Computed values

| Compound | Space group | System | Theory | Atomic volume [Å³ per atom] | measured |
|---|---|---|---|---|---|
| cubic Rb2Se | - | -1.5% (001) biaxial strain | PET-OMat-S+D3(BJ) (machine-learned potential) | 41.7 | unstrained Rb2Se (Fm-3m): volume = 42.97 Å³/atom (diffraction) |
| TaNbCN | P3m1 | - | WC | 13.4 | - |
| trigonal InN3Sc2 | P-3m1 | - | PET-MAD-S 1.6 (machine-learned potential) | 11.7 | - |
| tetragonal AlNaSi | P4/nmm | +1% (001) biaxial strain | DFT-PBEsol | 20.8 | unstrained AlNaSi (P4/nmm): volume = 21.03 Å³/atom (diffraction) |
| rock-salt ScN | Fm-3m | - | DFT-PBE | 11.5 | volume = 10.94 Å³/atom (diffraction) |
| rock-salt MgS | Fm-3m | - | PET-OMat-S (machine-learned potential) | 17.8 | volume = 17.61 Å³/atom (diffraction) |
| α-Sn | Fd-3m | - | DFT-PBE | 36.9 | volume = 34.19 Å³/atom (diffraction) |
| rhombohedral KTe2Y | R-3m | - | PET-OMAD-S (machine-learned potential) | 34.2 | - |
| cubic AgBiBr6Cs2 | - | at 1.5 gigapascals | MS2 | 34.3 | - |
| rhombohedral ordered CuIn0.5Ga0.5O2 | R-3m | - | PET-OMat-S+D3(BJ) (machine-learned potential) | 12.5 | - |
| tetragonal Bi2O2Se | I4/mmm | +0.75% (001) biaxial strain | DFT-PBEsol | 18.4 | unstrained Bi2O2Se (I4/mmm): volume = 18.49 Å³/atom (diffraction) |
| AlCTi2 MAX phase | P63/mmc | +0.75% (0001) biaxial strain | SevenNet-l3i5 (machine-learned potential) | 14.1 | - |
| KTaO3 | Pm-3m | at 2 GPa | PET-OMAD-S (machine-learned potential) | 12.5 | KTaO3 (Pm-3m) at ambient pressure: volume = 12.69 Å³/atom (298 K, diffraction) |
| B2AlN3 | I-4m2 | - | optB86b-vdW | 7.4 | - |
| zinc-blende AlAs | - | under uniaxial strain of -1% in the [111] direction | GFN1-xTB (tight binding) | 21.6 | unstrained AlAs (F-43m): volume = 22.67 Å³/atom (diffraction) |
| Nb3In | Pm-3n | - | PET-OMAD-S (machine-learned potential) | 18.2 | volume = 18.64 Å³/atom (diffraction) |